Ga2Al2PSb3 [Pm], +2.25% biaxial strain in the (001) plane by PBE0 -> theoretical direct band gap 0.976 eV
SnSi5Ge6 [P3m1], -3% biaxial strain in the (0001) plane by r²SCAN -> cell volume per atom 21 Å³ per atom
monoclinic GaAl₂N₂P [P2₁, No. 4] by HSE06@PBE -> theoretical direct band gap 3.604 eV
SrC2N2Se2 [C2/c] by GGA-PBEsol (remark: doubtful) -> direction-averaged hole mass mh (harmonic mean) 1.633 m₀
Au [Fm-3m] by LDA -> DOS within ~0.2 eV of EF 0.285 states/eV per atom, average electron speed at the Fermi level 13.32 10⁵ m/s
h-BN [P6₃/mmc, No. 194], biaxially strained by -1.5% in the (0001) plane by TPSS -> theoretical direct band gap 3.825 eV [measured: BN (hexagonal (layered), P63/mmc): smallest direct gap 6.42 eV (film, 300 K, photocurrent excitation spectroscopy)]
EuCo4Sn6 [I-42m] by PBE+U -> cell volume per atom 20 Å³ per atom
trigonal MgCdZn₂O₄ [P3m1, No. 156], biaxially strained by +2.25% in the (0001) plane by r²SCAN -> cell volume per atom 13 Å³ per atom
orthorhombic IrPtSi₂ [Pmn2₁, No. 31], constrained to the IrNiSi₂ lattice by GGA-PBE -> DOS within ~0.2 eV of EF 0.123 states/eV per atom
monoclinic CdSnGe₂O₄ [Cm, No. 8], constrained to the MgSnGe₂O₄ lattice by HSE06@PBE -> theoretical VBM–CBM gap 1.7 eV
CuPt-ordered GaAlAs2 [R3m], at 1.5 GPa by r²SCAN -> cell volume per atom 22 Å³ per atom
rhombohedral ScInO₃ [R3c, No. 161] by mBJ -> CBM effective mass 0.49 m₀
monoclinic HfWNb₂N₄ [P2/m, No. 10] by PET-OMat-S (machine-learned potential) -> cell volume per atom 11 Å³ per atom
MgZn3S4 [Pm], +2.4% uniaxial strain along [010], other dimensions held by RPBE -> E_strained − E_unstrained 3.668 meV/atom, uniaxial stress (tension positive) 2.144 GPa
hexagonal PbAs [P6̄m2, No. 187] by TPSS -> DOS within ~0.2 eV of EF 0.596 states/eV per atom, average electron speed at the Fermi level 9.211 10⁵ m/s
CoPt2Ni [Pmmm], +1.5% biaxial strain in the (100) plane by PET-OMat-S (machine-learned potential) -> E_strained − E_unstrained 6.824 meV/atom, mean in-plane stress σ∥ (positive = tensile) 5.388 GPa
monoclinic SbFeO₂F₂ [C2/c, No. 15], biaxially strained by +2% in the (100) plane by BLYP+U -> magnetic moment 0.0 μB/atom
YHfFe2Co2 [Imm2] by LDA -> theoretical VBM–CBM gap 0.0 eV
tetragonal Fe₅Cu₃ [I4/mmm, No. 139] by EAM (force field) -> bulk modulus B0 120 GPa
beta-CuCl, uniaxially strained by +2% along [11̄00] by HSE -> theoretical VBM–CBM gap 2.4 eV [measured: unstrained CuCl (γ): band gap 3.4 eV (direct)]
cubic PbInO₃ [Pm3̄m, No. 221] by MACE-MPA-0 (machine-learned potential) -> heat of formation -1.1 eV atom⁻¹
TaReMo2P4 [Pmm2] by MACE-MPA-0 (machine-learned potential) (remark: without LO-TO splitting) -> maximum zone-center phonon frequency (no LO-TO splitting) 325 cm-1
rutile TiO₂ by rigid-ion Morse (force field) -> cell volume per atom 10 Å³ per atom [measured: volume 10.41 Å³/atom (diffraction)]
AgMnInF6 [P321] by PBE+U -> unit cell dimension a 9.666 Å, length of lattice vector c 5.119 Å